DFT-PBEsol run on cubic iridium nitride Ir4N (Pm-3m) finished: average volume per atom = 13.1 Å3/atom
DFT-PBEsol run on tetragonal barium osmium phosphide Ba2OsP2 (I4/mmm), at a pressure of 4 GPa finished: average volume per atom = 26.6 Å3/atom
DFT (r2SCAN) run on tetragonal silver indium gallium telluride Ag2InGaTe4 (I-42m) finished: bulk modulus K = 44 GPa
PET-OMAD-S (machine-learned potential) run on tetragonal beryllium mercury tin selenide BeHgSnSe4 (I-4) (remark: without LO-TO splitting) finished: top zone-centre optical mode = 490 cm-1
PET-OMat-S (machine-learned potential) run on Sc2TaFe (Imm2) (remark: without LO-TO splitting) finished: top zone-centre optical mode = 260 cm-1
DFT-PBEsol run on Sr2PtCu (P63/mmc), +3% biaxial strain in the (0001) plane, other dimensions held finished: average DOS within approximately ±0.2 eV of the Fermi level = 0.672 states/eV per atom, E_strained − E_unstrained = 18.09 meV/atom, average in-plane normal stress (+ tensile, − compressive) = 2.883 GPa
DFT-PBEsol run on rhombohedral LaPd4Al3 intermetallic (R-3m) finished: heat of formation = -0.87 eV per atom
EAM (force field) run on monoclinic PdPt4 intermetallic (C2/m), under uniaxial strain of +1% in the [010] direction finished: average volume per atom = 15.0 Å3/atom
rev-vdW-DF2 run on AuPSe2 (Pm) finished: calculated bandgap energy = 0.00 eV
QSGW run on rhombohedral cadmium gallium bismuth oxide Cd2GaBiO6 (R3) finished: calculated bandgap energy = 2.14 eV
BLYP run on cubic Mg6GeO8 (Fm-3m), (001) plane strained biaxially by -1.6% finished: hole effective mass mh* harmonically averaged over directions = 1.322 m0
DFT-PBEsol run on orthorhombic Ge2SnSiO8 (Imm2) finished: hole effective mass mh* harmonically averaged over directions = 1.316 m0
rSCAN run on rhombohedral ordered GeS0.25Te0.75 (R3m) (remark: doubtful: the gap is so narrow that the bands may be inverted) finished: electron effective mass = 0.25 m0
HSEsol run on tetragonal Mg5La intermetallic (P4/mmm) finished: calculated bandgap energy = 0.00 eV
DFT-PBEsol run on tetragonal ZrPt5Cu2 intermetallic (I4/mmm) finished: elastic stiffness constant C33 = 274.9 GPa, elastic stiffness constant C44 = 127.0 GPa, νH = 0.333, longitudinal sound velocity vl (polycrystalline) = 4.563 km/s, S-wave velocity of the polycrystalline material = 2.285 km/s, elastic Debye temperature θD = 312.2 K
mBEEF run on tetragonal MnCo2Al intermetallic (P4/mmm) (remark: doubtful: it includes the strain energy of another functional's geometry) finished: heat of formation = -0.43 eV per atom [lab value: MnCo2Al (alloy, Pm-3m): formation enthalpy -110.4 kJ/mol, or -0.2861 eV/atom (298 K, high-temperature direct synthesis calorimetry)]
PET-OMAD-S (machine-learned potential) run on orthorhombic titanium lead nitride Ti4PbN2 (Cmcm) (remark: without LO-TO splitting) finished: top zone-centre optical mode = 541 cm-1
DFT (r2SCAN) run on D0a NbPt3, (001) plane strained biaxially by -0.5% finished: maximum first-shell bond length around platinum = 2.852 Å, (001) out-of-plane strain = 0.465 %
DFT-PBEsol run on rhombohedral potassium ruthenium bismuth oxide KRuBi2O6 (R3), (0001) plane strained biaxially by -3.6% finished: average volume per atom = 14.6 Å3/atom
PBEsol+DMFT run on rhombohedral molybdenum ruthenium nickel silicide Mo2RuNiSi2 (R3m) finished: largest persistent d-electron local moment in the paramagnet = 0.473 Bohr magnetons, largest instantaneous d-shell magnetic moment = 1.847 Bohr magnetons, mass enhancement factor = 1.246
hybrid DFT (HSE06) run on rhombohedral sodium indium chloride Na3InCl6 (R3), at a pressure of 2 GPa finished: (V − V0)/V0 = -7.099 %
hybrid DFT (HSE06) run on IrPt5 (C2/m), at 4 GPa finished: calculated bandgap energy = 0.00 eV
DFT (r2SCAN) run on γ-TiCu (P4/nmm), +0.75% shear strain between [001] and [100] finished: average DOS within approximately ±0.2 eV of the Fermi level = 0.582 states/eV per atom, average band velocity magnitude at EF = 3.878 10⁵ m/s, E_strained − E_unstrained = 0.210 meV/atom, shear stress = 0.651 GPa
HISS run on V6SnGe (Pm-3) (remark: without LO-TO splitting) finished: top zone-centre optical mode = 324 cm-1
r²SCAN+D3(BJ)-ATM run on tetragonal lutetium pyrogermanate (remark: without LO-TO splitting) finished: top zone-centre optical mode = 906 cm-1
DFT-PBEsol run on tetragonal CoPt7 intermetallic (I4/mmm) finished: theoretical density = 20.33 g cm⁻³, mean distance to the closest neighbouring atom = 2.702 Å, lattice parameter along the a axis = 3.869 Å, lattice parameter c = 15.54 Å, average Pt-site bond length (12 nearest neighbors) = 2.745 Å
BEEF-vdW run on L12-ordered CoPt3, under uniaxial strain of -1.5% in the [110] direction finished: calculated bandgap energy = 0.00 eV
r²SCAN+rVV10 run on trigonal tin sulfide Sn5S7 (P-3m1), ε_biax = +1.6% in the (0001) plane, all other strains zero finished: calculated bandgap energy = 0.00 eV
rev-vdW-DF2 run on Pt2Se3 (Cmcm) (remark: doubtful) finished: refractive index at 589 nm = 3.477
WC run on Mg5Cd (Amm2), on the lattice of Mg5In finished: average DOS within approximately ±0.2 eV of the Fermi level = 0.372 states/eV per atom
DFT-PBEsol run on triclinic ordered Zr0.5Ti0.5Si2 (P-1), shear strain of +1.5% between the [100] and [010] directions finished: average DOS within approximately ±0.4 eV of the Fermi level = 0.288 states/eV per atom, E_strained − E_unstrained = 0.954 meV/atom, shear stress = 1.368 GPa
HSE06+D3(BJ) run on α-Bi2SeO5 (Aem2) finished: average volume per atom = 15.5 Å3/atom [lab value: volume 15.91 Å³/atom (293 K, diffraction)]